DFT (r2SCAN) run on Pd₄Ni in I4/mmm, +2% uniaxial strain along [110] finished: net magnetic moment = 0.47 μB/atom
DFT (LDA) run on Mn2InGa2 in Cmmm (remark: not the ground state) finished: net magnetic moment = 1.21 μB/atom
GW (G₀W₀@r²SCAN) run on MgCdO2 in R3m, at 4 GPa finished: theoretical band gap = 2.29 eV
DFT (r2SCAN) run on zinc-blende ZnS in F-43m, +1.6% biaxial strain in the (110) plane, other dimensions held (remark: without LO-TO splitting) finished: highest zone-center phonon frequency = 260 cm-1; vs measured: unstrained ZnS (F-43m): highest zone-centre phonon = 278 cm⁻¹ (at 16 K, by Raman scattering)
PET-MAD-S 1.6 (machine-learned potential) run on PtCd₂ in Fm3̄m finished: formation energy = -0.31 eV/atom
DFT (r2SCAN) run on Ti₃Sn in Pmmn (remark: doubtful) finished: electron-phonon coupling constant λ = 0.828, electrons' mean free path at 300 K = 1.486 nm
DFT (PBEsol) run on SnGe₇C₂ in I4̄m2, +2% biaxial strain in the (100) plane, other dimensions held finished: lowest optical phonon at the zone centre (negative if imaginary) = 36.35 cm⁻¹
PET-OMat-S (machine-learned potential) run on cubic SnO₂ in Pa3̄ finished: volume = 11.5 Å³/atom; vs measured: SnO2 (P42/mnm): volume = 11.92 Å³/atom (diffraction)